Computed values

Q: What does r²SCAN give for O<sub>8</sub>PbSiSn<sub>5</sub> (Imm2)?
A: The density is 5.671 g/cm3, the mean NN distance is 1.939 Å, the lattice parameter a is 7.367 Å, the length of lattice vector b is 7.480 Å, the lattice parameter c is 10.17 Å and the average distance from Sn to its 2 nearest neighbors is 2.070 Å.

Q: What does PET-MAD-S 1.6 (machine-learned potential) give for ordered Sc<sub>0.625</sub>Al<sub>0.375</sub>N (P4mm)?
A: The mean atomic volume is 10 Å³ per atom.

Task: estimate the LDA result for CoCuPd8 (Cmmm) (at 6 GPa).
Answer: magnetization M 0.4 μ_B/atom

Experiment gives unstrained PtTe2 (P-3m1) a volume of 24.43 Å³/atom (diffraction).
Task: estimate the r2SCAN+SOC result for PtTe2 (P-3m1) (+0.5% uniaxial strain along [11-20]).
Answer: mean atomic volume 26 Å³ per atom